In the lab, CO2 (solid, Pa-3) at ambient pressure shows a density of 1.562 g/cm³ (194.65 K, dry ice). When CO2 (space group R-3c) (at 4 GPa) is calculated with HSE06+D3, the cell length a is 9.268 angstrom, the lattice parameter c is 11.43 angstrom, the density is 2.062 g/cm3, the nearest-neighbor distance averaged over all atoms is 1.160 angstrom, the shortest O nearest-neighbour distance is 1.160 angstrom and the maximum first-shell bond length around oxygen is 1.160 angstrom. When In2Ga3As5 (space group Imm2) is calculated with HSE06, the cell length a is 4.128 angstrom, the cell parameter along the b axis is 20.73 angstrom, the lattice parameter c is 5.841 angstrom, the density is 5.406 g/cm3 and the nearest-neighbor distance averaged over all atoms is 2.490 angstrom. As measured, AuGeLa (P63mc) has a = 4.462, c = 8.161 Å (diffraction). We ran PBEsol on AuGeLa (space group P6_3mc) and found that its cell length a is 4.478 angstrom, its lattice parameter c is 7.935 angstrom, its density is 9.845 g/cm3 and its nearest-neighbor distance averaged over all atoms is 2.780 angstrom. When Cr2NiAu (space group P4/mmm) is calculated with PBEsol, the cell length a is 3.618 angstrom, the lattice parameter c is 3.910 angstrom, the density is 11.67 g/cm3, the nearest-neighbor distance averaged over all atoms is 2.558 angstrom, the shortest Cr nearest-neighbour distance is 2.558 angstrom and the maximum first-shell bond length around chromium is 2.664 angstrom. When C22H24S2 (space group P-1) (at 2 GPa) is calculated with HSE06+D3, the cell length a is 4.280 angstrom, the cell parameter along the b axis is 7.610 angstrom, the lattice parameter c is 12.26 angstrom, the density is 1.478 g/cm3, the nearest-neighbor distance averaged over all atoms is 1.164 angstrom and the shortest S nearest-neighbour distance is 1.717 angstrom. When GeMoSi (space group P3_212) (+1.5% biaxial strain in the (11-20) plane) is calculated with r2SCAN, the cell length a is 4.739 angstrom, the lattice parameter c is 6.780 angstrom, the density is 7.516 g/cm3, the nearest-neighbor distance averaged over all atoms is 2.629 angstrom, the shortest Ge nearest-neighbour distance is 2.625 angstrom and the maximum first-shell bond length around germanium is 2.787 angstrom. When C22F14 (C2/m) is measured, a = 8.956, b = 7.671, c = 13.26 Å (X-ray diffraction, on the paper's own axes). When perfluoropentacene (C22F14) (space group C2/m) is calculated with r2SCAN+D3(BJ), the cell length a is 8.876 angstrom, the cell parameter along the b axis is 7.641 angstrom, the lattice parameter c is 13.04 angstrom, the density is 2.023 g/cm3, the nearest-neighbor distance averaged over all atoms is 1.324 angstrom and the angle β between the conventional lattice vectors a and c is 100.2 degrees. We ran r2SCAN on BaCa2Cu2Ga2 (space group R-3m) and found that its cell length a is 4.387 angstrom, its density is 4.289 g/cm3 and its nearest-neighbor distance averaged over all atoms is 2.817 angstrom. When NbRu3 (space group I4/mmm) (-2.4% uniaxial strain along [001]) is calculated with r2SCAN, the cell length a is 3.895 angstrom, the lattice parameter c is 7.644 angstrom, the density is 11.35 g/cm3, the nearest-neighbor distance averaged over all atoms is 2.728 angstrom, the shortest Nb nearest-neighbour distance is 2.728 angstrom and the maximum first-shell bond length around niobium is 2.754 angstrom. When MoS2Te2W (space group R3m) is calculated with r2SCAN+D3(BJ), the cell length a is 3.349 angstrom, the lattice parameter c is 39.93 angstrom, the density is 7.697 g/cm3 and the nearest-neighbor distance averaged over all atoms is 2.520 angstrom. We ran r2SCAN+rVV10 on C5FeSe5 (space group C2/c) (+1% biaxial strain in the (100) plane) and found that its cell length a is 13.48 angstrom, its cell parameter along the b axis is 7.759 angstrom, its lattice parameter c is 11.47 angstrom, its density is 3.114 g/cm3, its nearest-neighbor distance averaged over all atoms is 1.692 angstrom and its shortest C nearest-neighbour distance is 1.681 angstrom. Experimentally, Si2N2O (Cmc21) has a = 8.871, b = 5.491, c = 4.85 Å (diffraction, on the paper's own axes) and a density of 2.84 g/cm³ (sinoite, calculated density). We ran HSE06 on disilicon dinitride oxide (Si2N2O) (space group Cmc2_1) and found that its cell length a is 8.888 angstrom, its cell parameter along the b axis is 5.505 angstrom, its lattice parameter c is 4.856 angstrom, its density is 2.801 g/cm3, its nearest-neighbor distance averaged over all atoms is 1.661 angstrom and its shortest O nearest-neighbour distance is 1.622 angstrom.